Simulation summary

(210)-oriented CsCl-type IrAl surface by r2SCAN → surface energy σ 2.39 J/m^2
monoclinic Mn₅O₈ (#12) by r²SCANh → volume 10.3 A^3/atom; vs expt.: volume 10.42 Å³/atom (diffraction)
orthorhombic SrRhBi₂ (#71) by r²SCAN+rVV10 → formation energy from the elements -0.57 eV/atom
tetragonal Sc₄TaRu₅ (#123) by r²SCAN+rVV10 → formation energy from the elements -0.61 eV/atom